Simulation summary

## Cd3Mg2SeTe4 (No. 160)
vdW-DF-cx results
atomic volume: 32.7 Å^3/atom

## WReO6 (tungsten rhenium oxide) (No. 123)
DFT-r2SCAN results
atomic volume: 13.6 Å^3/atom

## WSSe (No. 187), under biaxial strain of +1.6% in the (0001) plane
GFN1-xTB (tight binding) results
atomic volume: 18.3 Å^3/atom

## ordered Hf0.5Ti0.5N (No. 59), under biaxial strain of -0.75% in the (001) plane
DFT-PBE results
atomic volume: 10.6 Å^3/atom

## Y6ScInN8 (C2/m), +1.5% uniaxial strain along [100]
SevenNet-0 (machine-learned potential) results
atomic volume: 14.3 Å^3/atom

## ordered Ta1.5Nb0.5O5 (No. 25), under biaxial strain of -1% in the (100) plane
PET-OMAD-S (machine-learned potential) results
atomic volume: 12.2 Å^3/atom

## PdPtTe2Se2 (No. 156), uniaxial strain ∥ [11-20]: +2%
DFT-PBEsol results
atomic volume: 21.8 Å^3/atom

## InGa2AsSb2 (No. 44)
DFT-PBEsol results
atomic volume: 28.4 Å^3/atom

## KLiBr3 (potassium lithium bromide) (No. 167)
PET-OMat-S (machine-learned potential) results
atomic volume: 29.2 Å^3/atom

## wurtzite CdO
BLYP+D3(BJ) results
atomic volume: 16.9 Å^3/atom
experimental value: CdO (Fm-3m): volume = 12.95 Å³/atom (diffraction)

## Bi2O2Se (I4/mmm)
PBE+D3 results
atomic volume: 18.6 Å^3/atom
experimental value: volume = 18.49 Å³/atom (diffraction)

## MnFe2Ni2 (I4mm), +1% uniaxial strain along [001]
MEAM (force field) results
atomic volume: 11.6 Å^3/atom

## GaB5N3P3 (P3m1), at 3 GPa
r2SCAN+D3(BJ) results
atomic volume: 9.5 Å^3/atom

## ordered Sc0.5Al0.5N (No. 123)
SevenNet-l3i5 (machine-learned potential) results
atomic volume: 10.2 Å^3/atom

## Ag2CuSn intermetallic (No. 11)
DFT-PBE results
atomic volume: 18.2 Å^3/atom

## La4Fe7Si6 (lanthanum iron silicide) (No. 229)
DFT-PBE results
atomic volume: 17.4 Å^3/atom

## Pb3Ti2SiO9 (P4/mmm), at 7.5 GPa
PET-OMat-S (machine-learned potential) results
atomic volume: 11.4 Å^3/atom

## Ti4C3N (Pm-3m), -1.6% biaxial strain in the (001) plane
DFT-PBEsol results
atomic volume: 9.5 Å^3/atom

## 2H-AlCuO2, under an applied pressure of 5 GPa
DFT-PBEsol results
atomic volume: 9.7 Å^3/atom
experimental value: AlCuO2 (P63/mmc) at ambient pressure: volume = 9.99 Å³/atom (diffraction)

## BaCaHf2O6 (barium calcium hafnium oxide) (No. 107)
DFT (LDA) results
atomic volume: 13.7 Å^3/atom

## AuPdSn2 intermetallic (No. 164)
WC results
atomic volume: 21.4 Å^3/atom

## HfTaC2 (P4/mmm)
DFT-PBEsol results
atomic volume: 11.6 Å^3/atom

## AlB5P6 (No. 189), under an applied pressure of 4 GPa
PBE+D3(BJ) results
atomic volume: 14.7 Å^3/atom

## LuAu3Al7 intermetallic (No. 167)
DFT-r2SCAN results
atomic volume: 17.6 Å^3/atom
experimental value: volume = 17.52 Å³/atom (diffraction)

## ordered W0.5Mo0.5S2 (No. 164), under biaxial strain of -0.5% in the (0001) plane
PBE+D3(BJ) results
atomic volume: 17.2 Å^3/atom

## ZrTaWC3 (zirconium tantalum tungsten carbide) (No. 164), P-3m1 site ordering, fraction of unlike pairs = 33%
DFT-PBEsol results
atomic volume: 11.2 Å^3/atom

## ScSbSe2Te (R3m), +0.75% uniaxial strain along [1-100]
DFT (LDA) results
atomic volume: 25.8 Å^3/atom

## La4InSnSi4 (lanthanum indium tin silicide) (No. 83), under an applied pressure of 4.5 GPa
DFT-PBE results
atomic volume: 23.9 Å^3/atom

## ZrSi5C3Ge3 (No. 6), under an applied pressure of 16 GPa
revPBE results
atomic volume: 13.7 Å^3/atom

## Ga2CdO4 spinel, under biaxial strain of -1% in the (001) plane
DFT-PBEsol results
atomic volume: 11.4 Å^3/atom

## In2CuPS2 (No. 119), under an applied pressure of 1.5 GPa
DFT-PBEsol results
atomic volume: 21.9 Å^3/atom

## rutile-type CaCl2, under an applied pressure of 3 GPa
SCAN results
atomic volume: 26.3 Å^3/atom
experimental value: CaCl2 (Pnnm) at ambient pressure: volume = 28.09 Å³/atom (diffraction)